First-principles data

[EAM (force field)] FeCoNi [#107]: bulk modulus B0 = 155 GPa; vs observed: FeCoNi (alloy, Fm-3m): bulk modulus 177 GPa (from single-crystal sound velocities)